How well do first-principles methods describe PrVO3 (Pm-3m)?

Volume. Calculations give 11.01 Å³/atom with PBEsol and 12.24 Å³/atom with SevenNet-l3i5 (machine-learned potential). Experiment gives 11.77 Å³/atom (diffraction).

Lattice constant a. Calculations give 3.804 Å with PBEsol. In the lab it is 3.89 Å (diffraction).